CdZnAsBr [R3m] by PBEsol+D3(BJ) → lowest optical phonon at the zone centre (negative if imaginary) 23.85 cm⁻¹
Ga<sub>5</sub>ScN<sub>6</sub> [R3] by DFT (PBEsol) → volume 11.8 Å³/atom
In2GaB2Sb5 [Imm2] by MACE-MPA-0 (machine-learned potential) → bulk modulus 54 GPa
VSe<sub>2</sub> (vanadium diselenide), freestanding sheet by optB88-vdW (remark: doubtful) → magnetic moment 0.11 μB/atom
NaSr<sub>2</sub>TaS<sub>6</sub> [Fm-3m] by DFT (PBEsol) → density 4.037 g/cm³, mean distance to the nearest neighbour 2.614 Å, lattice constant a 9.797 Å, mean distance from the Ta site to its 6 nearest neighbours 2.385 Å
AgAuSn<sub>8</sub> [C222] by SevenNet-0 (machine-learned potential) (remark: doubtful: it relaxed to a cell whose proportions differ from the given one's by over 8%; without LO-TO splitting) → highest zone-center phonon 112 cm-1
W2Mo2S3Se5 [P3m1], at 8 GPa by PBE+D3(BJ) → volume 17.0 Å³/atom
NaLiGa<sub>2</sub>Se<sub>4</sub> [C222<sub>1</sub>] by PBE+D3 (remark: doubtful: it includes the strain energy of another functional's geometry) → formation energy -0.87 eV/atom
CaHBr [P4/nmm], -1% biaxial strain in the (001) plane by SevenNet-l3i5+D3(BJ) (machine-learned potential) → energy relative to the unstrained cell 0.965 meV/atom, mean in-plane stress, positive in tension -0.819 GPa
Zr<sub>2</sub>CSn MAX phase [P6<sub>3</sub>/mmc], +0.75% equibiaxial strain in (0001) by r2SCAN meta-GGA → volume 18.3 Å³/atom
TiNi [Pmma], at 9 GPa by DFT (PBEsol) → volume 12.4 Å³/atom [expt.: TiNi (P21/m) at ambient pressure: volume 13.68 Å³/atom (diffraction)]
Nb5TiC3B3 [P3m1], at 7.5 GPa by DFT (PBE) → computed band gap 0.00 eV
Li<sub>3</sub>N (lithium nitride) [P6/mmm] by HSE06@PBE → computed band gap 2.03 eV [expt.: band gap 2.2 eV (300 K)]
AlB<sub>3</sub>N<sub>4</sub> [Imm2] by PBE+D3(BJ) → volume 9.8 Å³/atom
anatase hafnium dioxide [I4<sub>1</sub>/amd], under biaxial strain of +1% in the (001) plane, other dimensions fixed by DFT (PBEsol) → lowest optical phonon at the zone centre (negative if imaginary) 113.9 cm⁻¹
K<sub>2</sub>TaBiO<sub>6</sub> [Fm-3m] by DFT (PBEsol) → volume 13.5 Å³/atom
L12 Ni<sub>3</sub>Fe [Pm-3m] by DFT (PBE) → density of states within about 0.2 eV of the Fermi level 0.733 states/eV per atom, mean Fermi velocity 3.010 10⁵ m/s, spin polarisation near the Fermi level -57.76 %, largest spin moment on one atom 2.861 μB [expt.: ordered moment 3.1 μB (single crystal, for Fe, 300 K, atomically ordered, neutron scattering)]
Ta [Im-3m] by DFT (PBE) → volume 18.3 Å³/atom [expt.: volume 18.01 Å³/atom (diffraction)]
VSeTe, freestanding sheet, ε = +3% along the shortest lattice translation, zero transverse strain by DFT (PBEsol) → ionization potential 5.39 eV
RbLiTa<sub>2</sub>O<sub>6</sub> [R3m] by DFT (PBEsol) → formation energy -2.68 eV/atom
GaAl<sub>3</sub>Sb<sub>4</sub> [P-4m2], under an applied pressure of 4 GPa by DFT-LDA → volume 26.8 Å³/atom
3C-silicon carbide [F-43m] by DFT-LDA → bulk modulus 230 GPa [expt.: bulk modulus 220 GPa (β)]
Mg<sub>3</sub>CdS<sub>4</sub> [P-43m] by revPBE+D3(BJ) → volume 22.8 Å³/atom
TaIrO<sub>4</sub> [Pmn2<sub>1</sub>] by SevenNet-0 (machine-learned potential) → bulk modulus 206 GPa
Mg<sub>2</sub>HgSeTe<sub>2</sub> [P3m1] by WC → lowest optical phonon at the zone centre (negative if imaginary) 24.22 cm⁻¹
BaSe (barium selenide) [Fm-3m], in the unit cell of BaS by HSE06@PBE → computed smallest direct gap 2.821 eV [expt.: unstrained BaSe (NaCl structure, Fm-3m): smallest direct gap 3.66 eV (2 K, at X)]
Bi2RuAlO6 [R-3] by DFT (PBEsol) → formation energy -1.59 eV/atom
LiCa2LaTi4O12 [I4/mmm] by SevenNet-l3i5 (machine-learned potential) → formation energy -3.04 eV/atom
Si<sub>5</sub>GeN<sub>8</sub> [Pm] by r2SCAN meta-GGA → formation energy -1.09 eV/atom
rhombohedral bismuth by DFT-LDA (remark: doubtful) → density of states within about 0.4 eV of the Fermi level 0.163 states/eV per atom, Drude plasma energy (along c) 1.692 eV, resistivity times mean free path, ρλ (mean over directions) 88.18 10⁻¹⁶ Ω m², resistivity times mean free path, ρλ (in the basal plane) 77.53 10⁻¹⁶ Ω m², resistivity times mean free path, ρλ (along c) 121.6 10⁻¹⁶ Ω m²
Mg<sub>2</sub>GeSiN<sub>4</sub> [Pc] by PET-OMat-S (machine-learned potential) → bulk modulus 157 GPa
NbWCN [Pmma] by DFT (PBE) → density of states within about 0.2 eV of the Fermi level 0.236 states/eV per atom